First-principles data

rhombohedral In3Al2P3As2 (R3m), pressure: 3 GPa
functional: r²SCAN
remark: without LO-TO splitting
highest phonon wavenumber at q = 0 (without LO–TO splitting): 458 cm⁻¹

hexagonal Cu3Sn (P63/mmc)
functional: PBEsol
remark: without LO-TO splitting
highest phonon wavenumber at q = 0 (without LO–TO splitting): 229 cm⁻¹

InAl4Sb5 (Imm2)
functional: PBEsol
remark: without LO-TO splitting
highest phonon wavenumber at q = 0 (without LO–TO splitting): 316 cm⁻¹

rhombohedral GaAlPAs (R3m), -2% strain applied along the [0001] axis
functional: GFN1-xTB (tight binding)
remark: without LO-TO splitting
highest phonon wavenumber at q = 0 (without LO–TO splitting): 403 cm⁻¹

monoclinic Rb2SrCd2S4 (C2/m), ε_biax = -2% in the (001) plane
functional: PBEsol
remark: without LO-TO splitting
highest phonon wavenumber at q = 0 (without LO–TO splitting): 299 cm⁻¹

Nb2AgC (P63/mmc)
functional: PBEsol
remark: without LO-TO splitting
highest phonon wavenumber at q = 0 (without LO–TO splitting): 673 cm⁻¹

hexagonal Sc2O3 (P63/mmc)
functional: BLYP
remark: without LO-TO splitting
highest phonon wavenumber at q = 0 (without LO–TO splitting): 635 cm⁻¹
expt.: Sc2O3 (Ia-3): highest zone-centre phonon 669 cm⁻¹ (powder, Raman)

hexagonal YNi3Au2 (P6/mmm), at the lattice parameters of YNi3Cu2
functional: HSE06
remark: doubtful; without LO-TO splitting
highest phonon wavenumber at q = 0 (without LO–TO splitting): 371 cm⁻¹

hexagonal Ti3Mo3Ge2Si (P-62m), +2% strain applied along the [0001] axis
functional: PET-MAD-S 1.6 (machine-learned potential)
remark: without LO-TO splitting
highest phonon wavenumber at q = 0 (without LO–TO splitting): 431 cm⁻¹

rhombohedral Hg4SSe2Te (R3m)
functional: PBEsol
remark: without LO-TO splitting
highest phonon wavenumber at q = 0 (without LO–TO splitting): 240 cm⁻¹

SrNb2Se6 (C2/m)
functional: r²SCAN
remark: without LO-TO splitting
highest phonon wavenumber at q = 0 (without LO–TO splitting): 301 cm⁻¹

rhombohedral VGaF6 (R-3), ε_biax = +0.75% in the (0001) plane
functional: HSE12s
remark: without LO-TO splitting
highest phonon wavenumber at q = 0 (without LO–TO splitting): 692 cm⁻¹

trigonal ScInN2 (P3m1)
functional: PBEsol
remark: without LO-TO splitting
highest phonon wavenumber at q = 0 (without LO–TO splitting): 561 cm⁻¹

rhombohedral MgBeZn2Te4 (R3m), ε_biax = -0.8% in the (10-10) plane
functional: HSE06
remark: without LO-TO splitting
highest phonon wavenumber at q = 0 (without LO–TO splitting): 481 cm⁻¹

BaMn2SbAs (I4mm)
functional: PET-OMat-S (machine-learned potential)
remark: not the ground state; without LO-TO splitting
highest phonon wavenumber at q = 0 (without LO–TO splitting): 270 cm⁻¹

ZrTi3S8 (R-3m), at 6 GPa
functional: GFN1-xTB (tight binding)
remark: without LO-TO splitting
highest phonon wavenumber at q = 0 (without LO–TO splitting): 384 cm⁻¹

tetragonal PdNi2Zn (P4/mmm)
functional: HSE06
remark: without LO-TO splitting
highest phonon wavenumber at q = 0 (without LO–TO splitting): 230 cm⁻¹

tetragonal MgCd2Be2Te5 (I-4m2), [001], [110] shear strain component = +1.12%
functional: PBEsol
remark: without LO-TO splitting
highest phonon wavenumber at q = 0 (without LO–TO splitting): 460 cm⁻¹

cubic Ta2MoPt (Fm-3m)
functional: PBEsol
remark: without LO-TO splitting
highest phonon wavenumber at q = 0 (without LO–TO splitting): 213 cm⁻¹

Ag2CdSiTe4 (I-42m)
functional: PBEsol
remark: without LO-TO splitting
highest phonon wavenumber at q = 0 (without LO–TO splitting): 344 cm⁻¹

orthorhombic Cd2HgSeTe2 (Imm2)
functional: PBEsol
remark: without LO-TO splitting
highest phonon wavenumber at q = 0 (without LO–TO splitting): 168 cm⁻¹

monoclinic Mg2CoZn2Hg (C2/m)
functional: PBEsol
remark: without LO-TO splitting
highest phonon wavenumber at q = 0 (without LO–TO splitting): 289 cm⁻¹

monoclinic SrN3Br (P21/m), at the lattice parameters of SrN3Cl
functional: PBEsol
remark: without LO-TO splitting
highest phonon wavenumber at q = 0 (without LO–TO splitting): 2164 cm⁻¹

cubic PtAg3 (Pm-3m), +2% strain applied along the [001] axis
functional: HISS
remark: without LO-TO splitting
highest phonon wavenumber at q = 0 (without LO–TO splitting): 175 cm⁻¹

orthorhombic ZrTiGe2O8 (Immm), pressure: 10 GPa
functional: rigid-ion Morse (force field)
remark: without LO-TO splitting
highest phonon wavenumber at q = 0 (without LO–TO splitting): 1064 cm⁻¹

tetragonal Sr3Co2O6 (I4/mmm)
functional: PBEsol
remark: without LO-TO splitting
highest phonon wavenumber at q = 0 (without LO–TO splitting): 566 cm⁻¹

trigonal LiCaScF6 (P3)
functional: PBEsol
remark: without LO-TO splitting
highest phonon wavenumber at q = 0 (without LO–TO splitting): 456 cm⁻¹

In2AuBi3 (Cm)
functional: HSE06
remark: without LO-TO splitting
highest phonon wavenumber at q = 0 (without LO–TO splitting): 127 cm⁻¹

monoclinic V2Ga3 (C2/m)
functional: r²SCAN
remark: without LO-TO splitting
highest phonon wavenumber at q = 0 (without LO–TO splitting): 285 cm⁻¹

Li2CdThTe4 (P2/m)
functional: r²SCAN
remark: without LO-TO splitting
highest phonon wavenumber at q = 0 (without LO–TO splitting): 251 cm⁻¹

orthorhombic Co2CuAl3 (Cmmm)
functional: PBEsol
remark: without LO-TO splitting
highest phonon wavenumber at q = 0 (without LO–TO splitting): 359 cm⁻¹

orthorhombic IBr (Cmcm)
functional: HSE06+D3
remark: without LO-TO splitting
highest phonon wavenumber at q = 0 (without LO–TO splitting): 187 cm⁻¹